DFT-LDA gives Cs<sub>3</sub>MnBr<sub>5</sub> [No. 140] a largest single-site spin moment (m<sub>max</sub>) of 4.641 μB.
GGA-PBE predicts that face-centered cubic Cd has a mean atomic volume of 23.0 Å³/atom. When Cd (P63/mmc) is measured, the volume is 21.59 Å³/atom (diffraction).
PBE+D3 gives an atomically thin sheet of GaSe a min. optical phonon freq. at Γ (imag. as negative) of 54.72 1/cm.
rVV10 gives CdSnSe<sub>2</sub>Te [No. 160] (at the lattice parameters of PbSnSe<sub>2</sub>Te) a ⟨d<sub>NN</sub>⟩ of 2.869 Å and an average of the 3 shortest interatomic distances from the Cd site of 2.683 Å.
r²SCAN+D3(BJ) gives ZnSnN<sub>2</sub> [No. 156] a mean atomic volume of 13.5 Å³/atom.
SevenNet-l3i5+D3(BJ) (machine-learned potential) gives RbNaO8I2 [R-3m] (remark: without LO-TO splitting) a maximum zone-center phonon frequency (no LO-TO splitting) of 838 1/cm.
GGA-PBE predicts that an atomically thin sheet of SnGeSb<sub>4</sub>Te<sub>8</sub> (uniaxial strain of -1.6% in the sheet plane, transverse to the shortest primitive vector) has a total energy per atom referenced to zero strain of 1.416 meV per atom and a σ<sub>2D</sub> (uniaxial, tensile positive) of -1.211 N/m.
GGA-PBE gives Mg<sub>2</sub>CdSbCl<sub>3</sub> [No. 123] (at the lattice parameters of Mg<sub>2</sub>CdAsCl<sub>3</sub>) a bulk modulus of 67 GPa.